DFT-HSE06 run on rhombohedral BiFeO3 [R3c], +1% biaxial strain in the (11-20) plane finished: cell volume per atom = 12.7 A^3/atom [measured: unstrained BiFeO3 (R3c): volume 12.47 Å³/atom (295 K, diffraction)]
DFT-HSE06 run on SnV3Ge5 [#5] finished: cell volume per atom = 15.0 A^3/atom
DFT-PBEsol run on Cu5Ag2Al [#12] finished: cell volume per atom = 13.1 A^3/atom
PET-OMat-S (machine-learned potential) run on AgAu2Ni3Ge2 [#38] finished: cell volume per atom = 15.0 A^3/atom
rev-vdW-DF2 run on 1T-molybdenum disulfide, external pressure of 4 GPa finished: cell volume per atom = 16.4 A^3/atom [measured: MoS2 (R3m) at ambient pressure: volume 17.68 Å³/atom (diffraction)]
DFT (LDA) run on AgF2H [#166], (0001) in-plane biaxial strain of +1% finished: cell volume per atom = 13.3 A^3/atom
DFT-PBEsol run on Sn4Si9C [#8] finished: cell volume per atom = 21.3 A^3/atom
DFT (LDA) run on In2IrBa [#63] finished: cell volume per atom = 24.4 A^3/atom [measured: volume 25.71 Å³/atom (diffraction)]
EAM (force field) run on Mo8Ni2Ta [#12] finished: cell volume per atom = 15.3 A^3/atom
DFT-PBEsol run on CsCl-type neptunium monoselenide finished: cell volume per atom = 20.9 A^3/atom
DFT-r2SCAN run on Ru2Mo3V4 [#164], external pressure of 8 GPa finished: cell volume per atom = 13.6 A^3/atom
DFT-r2SCAN run on hematophanite (Fe3Pb4O8Cl), external pressure of 3 GPa finished: cell volume per atom = 14.4 A^3/atom [measured: Fe3Pb4O8Cl (P4mm) at ambient pressure: volume 14.70 Å³/atom (diffraction)]
HSE06+D3 run on C13H12N2O2 [P-1], +0.8% biaxial strain in the (001) plane finished: cell volume per atom = 9.5 A^3/atom [measured: unstrained C13H12N2O2 (P-1): volume 10.06 Å³/atom (298 K, diffraction)]
DFT-r2SCAN run on Ni2YGe2 [#139] finished: cell volume per atom = 15.9 A^3/atom
DFT-r2SCAN run on ScSbGa2O6 [#146] finished: cell volume per atom = 11.3 A^3/atom
DFT-PBEsol run on Ag2Mo [#71] finished: cell volume per atom = 16.1 A^3/atom
DFT-r2SCAN run on TiNbNiAl5 [P2] finished: cell volume per atom = 15.1 A^3/atom
DFT-r2SCAN run on InCsI3 [#148], (0001) in-plane biaxial strain of -1.5% finished: cell volume per atom = 45.0 A^3/atom
DFT-r2SCAN run on Ni3Co3IrMo [#115] (remark: doubtful) finished: cell volume per atom = 11.7 A^3/atom
optPBE-vdW run on Sr4Zn3Si [Pmm2] finished: cell volume per atom = 30.8 A^3/atom
rVV10 run on C2N2Te4 [P21/c] finished: cell volume per atom = 29.0 A^3/atom
DFT-HSE06 run on Zn5Ag [#65] finished: cell volume per atom = 15.3 A^3/atom
DFT-r2SCAN run on PuK2Cl6 [#12] finished: cell volume per atom = 30.3 A^3/atom [measured: volume 31.14 Å³/atom (diffraction)]
DFT-r2SCAN run on ZnHg5S2Te4 [#156] finished: cell volume per atom = 31.1 A^3/atom